SrS3 in Pc by DFT-HSE06 → theoretical Eg 2.27 eV
tetragonal Ga3Co4V in I4/mmm by DFT-r2SCAN → theoretical Eg 0.00 eV
orthorhombic Cu2SiS3 in Cmc21 by DFT-r2SCAN → theoretical Eg 1.54 eV [experimental value: Cu2SiS3 (Cc): band gap 2.56 eV (powder)]
ScAlCO in R-3m by DFT-HSE06 → theoretical Eg 1.18 eV
AlScO3 perovskite in Pnma by evGW0 → theoretical Eg 8.20 eV
monoclinic NbYCa2O6 in P21/c by DFT-HSE06 → theoretical Eg 5.04 eV
Er2OsAl3 in P63/mmc by DFT-r2SCAN (remark: 4f levels left out) → theoretical Eg 0.00 eV
orthorhombic SnCa2O4 in Pbam by DFT-HSE06 → theoretical Eg 4.50 eV [experimental value: band gap 5.05 eV]
cubic Bi4Pd4Zr3 in P-43m by DFT-r2SCAN → theoretical Eg 0.56 eV
Gd2Mo3O12 in P-421m by DFT-HSE06 → theoretical Eg 5.09 eV
rock-salt LaTe in Fm-3m by DFT-r2SCAN → theoretical Eg 0.00 eV [experimental value: band gap 0 eV (NaCl type, a metal, no gap)]
trigonal SrBa2O3 in P-3m1 by DFT-r2SCAN → theoretical Eg 2.77 eV